Calculated properties

tetragonal Au3Mn2Rh3 (space group P-4m2); LDA (VWN); density of states N(E) averaged over approximately EF ± 0.2 eV 1.037 states/eV per atom; spin polarisation near the Fermi level 38.61 %; highest spin magnetic moment among all atomic sites 3.688 μ_B
rock-salt SeSr; DFT-PBEsol; calculated density 4.629 g/cm³; ⟨dNN⟩ 3.103 Å; unit-cell edge length a 6.206 Å; average of the 6 shortest interatomic distances from the Sr site 3.103 Å; vs measured: density = 4.54 g/cm³, a = 6.24 Å (NaCl type)
hexagonal GaN, -2% [1-100] uniaxial strain; GFN1-xTB (tight binding) (remark: without LO-TO splitting); highest optical phonon frequency at Γ 464 cm⁻¹; vs measured: unstrained GaN (P63mc): highest zone-centre phonon = 692 cm⁻¹ (300 K, inelastic x-ray scattering)
tetragonal Fe2O6SrZr (space group P4/mmm), external pressure of 6 GPa; DFT (LDA); unit-cell edge length a 3.628 Å; unit-cell parameter c 7.310 Å; calculated density 6.672 g/cm³; ⟨dNN⟩ 1.958 Å; shortest center-to-vertex distance in the O coordination polyhedron 1.814 Å; longest O–X distance (X = first-shell neighbor) 1.841 Å
orthorhombic GeO4Ti (space group Cmmm); DFT-PBEsol; V/N 10.0 Å³ per atom
OPb, 2D sheet, isotropic in-plane strain of +0.75%; PBE0; theoretical min. direct gap 4.043 eV
HfO4S, 2D sheet; revPBE (remark: doubtful: the gap is so narrow that the bands may be crossed or inverted); theoretical energy gap 0.10 eV
antiperovskite CMgNi3; revTPSS; V/N 10.8 Å³ per atom
cubic Co4TiW (space group F-43m), (111) biaxial strain, ε = +1.5%; MACE-MPA-0 (machine-learned potential); elastic strain energy 5.592 meV/atom; average in-plane stress (tensile positive) 4.760 GPa
cubic GeS (space group Fm-3m); revPBE; V/N 20.5 Å³ per atom; vs measured: GeS (Pnma): volume = 20.54 Å³/atom (diffraction)
LaBiAl2O6 (space group R3); PET-OMat-S (machine-learned potential); wavenumber of the lowest-lying optical phonon at the Brillouin zone centre (negative if imaginary) 90.47 cm⁻¹
rhombohedral ordered Cd0.5Zn0.5SnO3 (space group R3), -0.5% [11-20] uniaxial strain; HSE06@PBE; theoretical min. direct gap 3.018 eV
rhombohedral MoSTe (space group R3m), external pressure of 4 GPa; HSE06@PBE; theoretical min. direct gap 2.119 eV
HgZnSeTe (space group R3m), -3% biaxial strain in the (10-10) plane; DFT-PBEsol; wavenumber of the lowest-lying optical phonon at the Brillouin zone centre (negative if imaginary) 19.74 cm⁻¹
orthorhombic MgO4ScY (space group Aem2), external pressure of 12 GPa; DFT-PBE; effective mass of electrons 1.12 mₑ
rhombohedral B2NP (space group R3m); DFT-PBEsol; wavenumber of the lowest-lying optical phonon at the Brillouin zone centre (negative if imaginary) 289.1 cm⁻¹
cubic AsCuO6Sr2 (space group Fm-3m), same cell size and shape as Sr2CuSbO6; DFT-PBEsol; theoretical energy gap 0.00 eV
Ag3Pt (space group Pm-3m); DFT-PBEsol; theoretical energy gap 0.00 eV
trigonal Al6AsP5 (space group P3m1); GFN1-xTB (tight binding); B0 70 GPa
LiMnPO4 (space group Pnma), -1.2% biaxial strain in the (001) plane; PET-OMat-S (machine-learned potential); V/N 11.0 Å³ per atom; vs measured: unstrained LiMnPO4 (Pnma): volume = 10.81 Å³/atom (diffraction)
cubic Cs2I6InK (space group Fm-3m), +2.4% biaxial strain parallel to (001), zero out-of-plane strain; DFT-PBE; theoretical min. direct gap 1.085 eV
orthorhombic Al6Ni (space group Cmcm); DFT-PBEsol; V/N 15.2 Å³ per atom
monoclinic O6Sn2Ti (space group C2); DFT-r2SCAN; theoretical min. direct gap 3.730 eV
orthorhombic ordered Hf0.75Ti0.25C (space group Pmmm), (001) biaxial strain, ε = +2%; DFT-PBEsol; density of states N(E) averaged over approximately EF ± 0.2 eV 0.150 states/eV per atom; elastic strain energy 15.85 meV/atom; average in-plane stress (tensile positive) 10.55 GPa
rhombohedral ordered In0.5Ga0.5AlSe3 (space group R3); r2SCAN+D3(BJ); effective mass of electrons 0.08 mₑ
hexagonal AuIn3 (space group P63/mmc); DFT (LDA) (remark: doubtful: it includes the strain energy of another functional's geometry); formation energy 0.04 eV/atom
tetragonal Bi (space group P4/nmm), external pressure of 2 GPa; SCAN (remark: doubtful); V/N 32.9 Å³ per atom; vs measured: Bi (R-3m) at ambient pressure: volume = 35.38 Å³/atom (diffraction)
hexagonal CoRh (space group P-6m2), (0001) biaxial strain, ε = +3%; rev-vdW-DF2; density of states N(E) averaged over approximately EF ± 0.2 eV 1.279 states/eV per atom; average vF 3.184 10⁵ m/s; spin polarisation near the Fermi level -5.74 %; highest spin magnetic moment among all atomic sites 1.900 μ_B; elastic strain energy 29.88 meV/atom; average in-plane stress (tensile positive) 11.87 GPa
rhombohedral AlLaO3 (space group R-3c), +3% biaxial strain parallel to (11-20), zero out-of-plane strain; DFT-PBEsol; theoretical energy gap 3.54 eV; vs measured: unstrained AlLaO3 (perovskite, R-3c): band gap = 5.6 eV
monoclinic PtSe6SnTi (space group Cm); DFT-HSE06 (remark: doubtful: the step to a band edge, which was taken from another method's bands, may not hold here); theoretical min. direct gap 0.824 eV
tetragonal MnO5SiTl2 (space group P4/nmm); DFT-r2SCAN; net magnetization 0.00 Bohr magnetons per atom
rock-salt AlN, (110) biaxial strain, ε = -3%; MEAM (force field); elastic strain energy 36.38 meV/atom; average in-plane stress (tensile positive) -24.58 GPa